{"compound": "LiGaSe2", "space_group": "R3m", "method": "PBE", "remark": "without LO-TO splitting", "highest-frequency Γ mode without LO–TO splitting [cm-1]": 404}
{"compound": "rhombohedral Mg4CePtAg2", "space_group": "#166", "method": "PET-OMat-S (machine-learned potential)", "ΔE_f [eV atom⁻¹]": -0.29}
{"compound": "tetragonal Si2TiO6", "space_group": "#139", "method": "GW (G0W0 from PBE)", "computed direct band gap [eV]": 1.474}
{"compound": "hexagonal EuCd4Zn", "space_group": "#189", "method": "PBE+U", "maximum local spin moment [μB]": 6.750}
{"compound": "Au2PtSnO4", "space_group": "P-3m1", "method": "PBE", "electronic density of states near the Fermi level (within about 0.2 eV) [states/eV per atom]": 0.330}
{"compound": "Ga3As2Sb", "space_group": "Cm", "method": "PET-OMAD-S (machine-learned potential)", "atomic volume [Å³/atom]": 24.6}
{"compound": "monoclinic Ni2GeSi", "space_group": "#11", "method": "PBEsol", "electronic density of states near the Fermi level (within about 0.2 eV) [states/eV per atom]": 0.288}
{"compound": "CsKOs4O12", "space_group": "I-4m2", "method": "SevenNet-0 (machine-learned potential)", "remark": "doubtful", "atomic volume [Å³/atom]": 15.0}
{"compound": "monoclinic KFeTe2", "space_group": "#15", "method": "PET-OMat-S (machine-learned potential)", "B_0 [GPa]": 14}
{"compound": "trigonal VS2 (vanadium disulfide)", "space_group": "#164", "method": "PBE+D3(BJ)", "atomic volume [Å³/atom]": 16.0}
{"compound": "tetragonal HfZr3O8", "space_group": "#111", "system": "biaxial ε_∥ = +2%, (001) plane", "method": "PBEsol", "remark": "without LO-TO splitting", "highest-frequency Γ mode without LO–TO splitting [cm-1]": 678}
{"compound": "fluorite-type ruthenium oxide", "method": "PBEsol", "ΔE relative to the rutile structure [meV atom⁻¹]": 169.0}
{"compound": "hexagonal GaAl2N3", "space_group": "#186", "method": "r2SCAN", "hole eff. mass (directional harmonic avg.) [mₑ]": 0.795}
{"compound": "orthorhombic TaW", "space_group": "#65", "method": "LDA", "electronic density of states near the Fermi level (within about 0.2 eV) [states/eV per atom]": 0.670, "Fermi velocity averaged over the Fermi surface [10⁵ m/s]": 6.993}
{"compound": "fcc ruthenium metal", "method": "LAK", "DOS at E_F [states/eV per atom]": 1.123, "Fermi velocity averaged over the Fermi surface [10⁵ m/s]": 6.640}
{"compound": "monoclinic Ga5AlP6", "space_group": "#8", "system": "+2% equibiaxial strain in (001), other strain components zero", "method": "PBEsol", "computed direct band gap [eV]": 1.303}
{"compound": "W4S4Se3Te", "space_group": "Pm", "method": "HSE06@PBE", "computed direct band gap [eV]": 1.649}
{"compound": "rutile germanium oxide", "space_group": "#136", "method": "AM05", "remark": "doubtful: it includes the strain energy of another functional's geometry", "ΔE (vs. P41212 phase) [meV atom⁻¹]": -41.92}
{"compound": "orthorhombic Ag2HOI", "space_group": "#62", "method": "r2SCAN", "atomic volume [Å³/atom]": 21.3}
{"compound": "WMoO6", "space_group": "P21/m", "system": "+3% biaxial strain in the (001) plane, other dimensions held", "method": "PET-MAD-S 1.6 (machine-learned potential)", "total energy per atom referenced to zero strain [meV atom⁻¹]": 27.15, "mean biaxial stress (tension positive) [GPa]": 9.841}
{"compound": "rhombohedral InScB2S6", "space_group": "#148", "method": "PBEsol", "m_e* [mₑ]": 0.78}
{"compound": "rhombohedral La2Se3 (lanthanum sesquiselenide)", "space_group": "#166", "method": "PBE0@PBE", "computed direct band gap [eV]": 3.937, "experiment": "La2Se3 (I-43d): band gap = 2.3 eV"}
{"compound": "lonsdaleite germanium", "system": "biaxial ε_∥ = +1.2%, (0001) plane", "method": "LAK", "atomic volume [Å³/atom]": 24.8, "experiment": "unstrained Ge (Fd-3m): volume = 22.64 Å³/atom (298 K, diffraction)"}
{"compound": "rhombohedral NiAl (nickel monoaluminide)", "space_group": "#166", "system": "biaxial ε_∥ = -0.8%, (0001) plane", "method": "EAM (force field)", "total energy per atom referenced to zero strain [meV atom⁻¹]": 1.554, "mean biaxial stress (tension positive) [GPa]": -2.601}